Compound	Symmetry	Case	measured	Functional	Cell volume per atom [Å³/atom]
TiBiAl₂O₆	R3	-	-	PBEsol	10.3
TaMo	Cmmm	-	-	PBE	16.9
TaNbP2	Pmm2	-	-	PBEsol	15.5
MnO2	Fd-3m	-	MnO2 (P42/mnm): volume = 9.25 Å³/atom (diffraction)	PBE	11.2
Pb₃ZrTi₂O₉	Pmm2	(010) plane strained biaxially by +1%	-	LDA	13.1
InGaPAs	P3m1	(0001) plane strained biaxially by +1.2%	-	r²SCAN	24.7
NaLiS	P6₃/mmc	-	-	r²SCAN	17.7
Sn₄Pb₂Se₃Te₃	P2/m	under 4 GPa	-	r²SCAN	28.6
In₂GaAlSb₄	R3m	-	-	PET-OMat-S (machine-learned potential)	33.3
Sm3InN	Pm-3m	-0.75% uniaxial strain along [001]	unstrained Sm3InN (Pm-3m): volume = 23.64 Å³/atom (diffraction)	PET-OMat-S (machine-learned potential)	24.2
SnGe₂Te₃	I4/mmm	-	-	PET-MAD-S 1.6 (machine-learned potential)	28.7
TlLuO2	R-3m	-	-	r²SCAN	16.2